Calculated properties

BaNi₂As₂ (001) in C2/m (7.8 Å film) was studied in DFT (PBE), where its work function Φ equals 4.04 eV.

Within WC, beta-ZrSi (010) in Cmcm (14.9 Å film) is found to have a work function Φ of 3.28 eV.

Within revPBE, a two-dimensional crystal of FeSe in P4/nmm (2 layers) (remark: doubtful) is found to have a work function Φ of 4.10 eV. As measured, FeSe (P4/nmm) has a work function of 5.05 eV (on the (001) face, by laser photoemission, on a cleaved crystal).

Within DFT (r2SCAN), CuTe (110) in Fm3̄m (7.6 Å film) is found to have a work function Φ of 4.87 eV.

Within WC, TaNiAl₂ (100) in I4̄m2 (9.4 Å film) is found to have a work function Φ of 4.31 eV.

Within WC, the (11-20) surface of MoP in P-6m2 (9.6 Å film) is found to have a work function Φ of 4.61 eV.

W₂MoSi₆ (001) in C222 (19.8 Å film) was studied in DFT (r2SCAN), where its work function Φ equals 4.13 eV.

Within DFT (r2SCAN), the (100) surface of AlSb in I-4m2 (13.7 Å film) is found to have a work function Φ of 4.19 eV. Measurements on AlSb (zincblende, F-43m) find a work function of 4.86 eV.

Within DFT (r2SCAN), ordered Zr₀.₅Ti₀.₅Si₂ (001) in P2/c (6.4 Å film) is found to have a work function Φ of 4.20 eV.

Within DFT (PBE), the (010) surface of W3Mo in Cmmm (8.9 Å film) is found to have a work function Φ of 4.86 eV.

Within DFT (PBEsol), B11 TiCu (101) (16.6 Å film) is found to have a work function Φ of 4.37 eV.

rock-salt ThSb (001) (9.4 Å film) was studied in r²SCAN+rVV10, where its work function Φ equals 3.26 eV.

YTh₃ (111) in Pm3̄m (8.6 Å film) was studied in r²SCAN+D3(BJ), where its work function Φ equals 3.68 eV.

Within DFT (PBEsol), MgSc₂V₂Cd (100) in Cmmm (3.8 Å film) is found to have a work function Φ of 3.22 eV.

Within DFT (PBEsol), Fe₃Co₂Ni (110) in P4/mmm (6.1 Å film) is found to have a work function Φ of 4.75 eV.

As substituting for Se (10-fold site) in a sheet of PdTa2S4Se2 (25% As) was studied in DFT (PBE) (remark: doubtful), where its work function Φ equals 5.07 eV.

Sb(Te) (4-fold site) in a sheet of LaTe₃ (1 in 24) was studied in DFT (PBEsol) (remark: doubtful), where its work function Φ equals 5.54 eV.

Ni₂InSb (100) in Pmn2₁ (5.7 Å film) was studied in DFT (PBEsol), where its work function Φ equals 4.60 eV.

Within RPBE, BiRuO₃ (112̄0) in R3c (11.6 Å film) is found to have a work function Φ of 4.60 eV.

cubic ZrN (001) (6.8 Å film) was studied in rev-vdW-DF2, where its work function Φ equals 2.68 eV. Measurements on ZrN (Fm-3m) find a work function of 3.9 eV.

Within RPBE, a (100) slab of TaWGe₂Si₂ (about 8 Å thick (on the ordered crystal's own axes), with Zr for the outermost Ge) is found to have a work function Φ of 2.98 eV.

Ta₂TiC₃ (001) in Immm (18.7 Å film) was studied in DFT (PBEsol), where its work function Φ equals 4.11 eV.

A (001) slab of VNi₂ (about 8 Å thick) was studied in DFT (PBEsol), where its work function Φ equals 5.00 eV.

Within DFT (PBE), CuSc (010) in Cmcm (14.8 Å film) is found to have a work function Φ of 3.43 eV.